Simulation summary

1. antifluorite Mg2Si, Ir at the Mg position (Ir_Mg), 1 in 32: r²SCAN substitutional energy 1.46 eV
2. La2P2SeS (Pnma, no. 62): HSE06 volume 23.9 Å3/atom
3. stannite Cu2HgSnTe4, Se at the Te position (Se_Te), 1 in 16: HSE06 substitutional energy -0.13 eV
4. SrCo4Ge6, (001)-cut slab, about 8 Å thick (on the ordered crystal's own axes): MGGAC (remark: doubtful: the gap is so narrow that the bands may be crossed or inverted) calculated minimum vertical band gap 0.159 eV
5. RhBi2 (P2_1/c, no. 14): HSE06 density of states within about 0.4 eV of the Fermi energy 0.240 states/eV per atom
6. Mo2VO6 (P4_2/mnm, no. 136): r2SCAN+rVV10 density of states within about 0.4 eV of the Fermi energy 0.401 states/eV per atom, spin polarisation in the vicinity of the Fermi level 27.11 %, largest atomic spin magnetic moment 1.202 μ_B
7. Mg5In6Ga (Immm, no. 71), Cd at the Mg position (Cd_Mg) (site 3 of 3), 20% Cd: r²SCAN unit-cell parameter a 4.506 Å, unit cell dimension b 8.973 Å, unit cell dimension c 13.49 Å, average distance from the impurity site to the 12 nearest atoms 3.195 Å, relative change in mean atomic volume 0.657 %
8. CuAl2-type Fe2B: PBEsol density of states within about 0.4 eV of the Fermi energy 0.863 states/eV per atom, spin polarisation in the vicinity of the Fermi level -6.95 %, largest atomic spin magnetic moment 1.751 μ_B; vs experimental value: ordered moment 1.9 μB (tetragonal CuAl2-type, for Fe)
9. (110) MgTiIrAl surface (F-43m, no. 216), 13.1 Å film: LDA workfunction 4.25 eV
10. Ca2PtAl3 (R-3m, no. 166), Mg at the Ca position (Mg_Ca), 25% Mg: OFR2 density of states within about 0.4 eV of the Fermi energy 0.415 states/eV per atom
11. NaAlPO4F (C2/c), neutral F vacancy, 48-atom cell: PBEsol total spin magnetic moment of the cell 1 μ_B, largest atomic spin magnetic moment 0.052 μ_B
12. CaTlI3 (P21/m), sheet, 4 layers: HSE06 electron affinity χ 2.41 eV